First-principles data

1. zincblende Si₀.₅Ge₀.₅, uniaxial strain ∥ [001]: -2.4%: GFN1-xTB (tight binding) V/N 23 Å^3/atom
2. RbAgF6 in R-3m: DFT (r2SCAN) V/N 16 Å^3/atom
3. gadolinium iron garnet (Fe₅Gd₃O₁₂): DFT (r2SCAN) V/N 12 Å^3/atom [experiment: volume = 12.03 Å³/atom (diffraction)]
4. Mn₂Ni₃Co in P3m1, #156: MACE-MPA-0 (machine-learned potential) V/N 11 Å^3/atom
5. Sr5S4Se in C2/m: DFT (r2SCAN) V/N 28 Å^3/atom
6. Au₂SrBa₃O in C2/m, #12: DFT (r2SCAN) V/N 32 Å^3/atom
7. Al₅CoTi₂ in P4/mmm, #123: DFT (r2SCAN) (remark: doubtful) V/N 15 Å^3/atom
8. PbU in Pm3̄m, #221: DFT (r2SCAN) V/N 28 Å^3/atom [experiment: PbU (I41/amd): volume = 27.57 Å³/atom (diffraction)]
9. Fe4PtNi in P6/mmm: EAM (force field) V/N 11 Å^3/atom
10. La₄N₂O₃ in C2/m, #12, (001)-plane biaxial strain: +0.8%: DFT (r2SCAN) V/N 19 Å^3/atom
11. Ti₅Sb in Cmmm, #65: DFT (r2SCAN) V/N 18 Å^3/atom
12. Cu₆Sc₂Ge in C2/m, #12, at p = 3 GPa: DFT (r2SCAN) V/N 14 Å^3/atom
13. perovskite-type Mn₄C, uniaxial strain ∥ [001]: +3.6%: DFT (PBEsol) (remark: doubtful) V/N 11 Å^3/atom
14. Sc2In2P3F3 in C2, +1.5% uniaxial strain along [010]: DFT (r2SCAN) V/N 20 Å^3/atom
15. C₁₀H₈BCl₂N₂ in P1̄, #2, at p = 2 GPa: r2SCAN+D3(BJ) (remark: doubtful: the cell isn't fully relaxed) V/N 10 Å^3/atom [experiment: C10H8BCl2N2 (P-1) at ambient pressure: volume = 11.18 Å³/atom (100 K, diffraction)]
16. Al₄Cu₂AgIr in P3m1, #156: MACE-MPA-0 (machine-learned potential) V/N 15 Å^3/atom
17. C₄H₈N₁₀O₈ in P1̄, #2, (001)-plane biaxial strain: +3%: PET-OMAD-S+D3(BJ) (machine-learned potential) V/N 10 Å^3/atom [experiment: unstrained C4H8N10O8 (P-1): volume = 9.79 Å³/atom (296 K, diffraction)]
18. AlRu₅Ti₄ in P4/mmm, #123: DFT (PBEsol) V/N 14 Å^3/atom
19. TiPt5P in P4/mmm, +3% biaxial strain in the (001) plane: DFT (r2SCAN) V/N 16 Å^3/atom
20. Cd₆STe₅ in P3m1, #156: DFT (LDA) V/N 31 Å^3/atom
21. PdMnSb₄ in P2/m, #10, parallel spins: DFT (PBEsol) V/N 21 Å^3/atom
22. ZnHfO3 in R3c: r2SCAN0 V/N 11 Å^3/atom
23. Sn₄ZnCu₃La₂ in P4̄m2, #115, (001)-plane biaxial strain: -0.75%: PET-OMat-S (machine-learned potential) V/N 22 Å^3/atom
24. Cs2CaZn2S4 in C2/m: SevenNet-l3i5 (machine-learned potential) V/N 28 Å^3/atom
25. Ta₅ZrB₆ in C2/m, #12, (001)-plane biaxial strain: +1%: DFT (PBEsol) V/N 12 Å^3/atom
26. AlTi₄N₃ MAX phase, (101̄0)-plane biaxial strain: +3%: GFN1-xTB (tight binding) V/N 11 Å^3/atom [experiment: unstrained AlTi4N3 (P63/mmc): volume = 11.33 Å³/atom (diffraction)]
27. BiOsCa₂O₆ in R3̄, #148, (0001)-plane biaxial strain: -1%: DFT (PBEsol) V/N 14 Å^3/atom
28. NiO₂ in I4₁/amd, #141: rev-vdW-DF2 V/N 10 Å^3/atom
29. ordered GaSe₀.₆₂₅S₀.₃₇₅ in P3m1, #156, (0001)-plane biaxial strain: -1%: PBEsol+D3(BJ) V/N 22 Å^3/atom
30. CsCl-type YSb in Pm-3m: PET-OMat-S (machine-learned potential) V/N 28 Å^3/atom [experiment: YSb (Fm-3m): volume = 29.28 Å³/atom (diffraction)]
31. In₅Zn in Cmmm, #65: DFT (r2SCAN) V/N 24 Å^3/atom
32. SnTi₂N in P6₃/mmc, #194, (0001)-plane biaxial strain: +1%: PET-MAD-S 1.6 (machine-learned potential) V/N 15 Å^3/atom